Calculated properties

Compound; Symmetry; Case; Theory; Remark; Result; experiment
Cu2HgSiO4; Pmn21, no. 31; -; GGA-PBEsol; -; volume 11.9 Å³ per atom; -
Cd2Mg4Se3Te3; P3m1, no. 156; -; PET-OMat-S (machine-learned potential); -; "elastic constant C44 12.03 GPa; Poisson's ratio (Hill average) 0.340; longitudinal speed of sound in a polycrystal 3.711 km/s; transverse speed of sound in a polycrystal 1.827 km/s; elastic Debye temperature 193.6 K"; -
C7H5P; Pc, no. 7; -; evGW0@r2SCAN; -; calculated smallest direct gap 5.832 eV; -
CoNiMn2; P-6m2, no. 187; -; GGA-PBEsol; without LO-TO splitting; highest zone-center phonon frequency 321 cm⁻¹; -
SrCa4Mg; P4/mmm, no. 123; -; LDA+U; -; density of states within about 0.2 eV of the Fermi level 1.159 states/eV per atom; -
NbNiSi3; Cmmm, no. 65; +1.6% uniaxial strain along [001]; HISS; -; calculated band gap 0.00 eV; -
In3AlAs2Sb2; P-4m2, no. 115; +1.2% uniaxial strain along [100]; GGA-PBEsol; -; "energy relative to the unstrained cell 0.625 meV/atom; uniaxial stress, positive in tension 0.732 GPa"; -
Ba2Li6In; P-3m1, no. 164; -1.5% uniaxial strain along [0001]; r2SCAN+D3(BJ)-ATM; doubtful: the k-mesh, or the interpolation on it, may be too coarse; density of states within about 0.2 eV of the Fermi level 0.588 states/eV per atom; -
SrAlBi2; P4/mmm, no. 123; -; HSE; -; bulk modulus 42 GPa; -
Ca8Zn6CdGa; Cmmm, no. 65; -; PET-OMat-S (machine-learned potential); -; bulk modulus 32 GPa; -
2H-YCuO2; -; -4.5% biaxial strain in the (0001) plane, other dimensions held; DFT-LDA; -; mean electron effective mass 0.80 electron masses; -
Pt6GeSi2; Fmmm, no. 69; -; WC; -; density of states within about 0.2 eV of the Fermi level 0.262 states/eV per atom; -
chalcopyrite CuInTe2; -; -; GGA-PBEsol; -; "elastic constant C44 28.49 GPa; Poisson's ratio (Hill average) 0.320; longitudinal speed of sound in a polycrystal 3.597 km/s; transverse speed of sound in a polycrystal 1.852 km/s; elastic Debye temperature 199.7 K"; Poisson's ratio 0.313, longitudinal speed of sound 3.52 km/s (at room temperature, by ultrasonic pulse-echo, on a polycrystal), transverse speed of sound 1.853 km/s (polycrystal, 295 K, ultrasonic pulse-echo), Debye temperature 195 K (calorimetric, specific heat)
ZrMoGaC; P3m1, no. 156; -; HSE; -; calculated band gap 0.00 eV; -
C5H7Br2N5; Pnma, no. 62; -; rVV10; doubtful; hole mass (harmonic mean over directions) 2.270 m_e; -
PbCd2HgSe4; Ama2, no. 40; -; PET-OMat-S (machine-learned potential); -; bulk modulus 39 GPa; -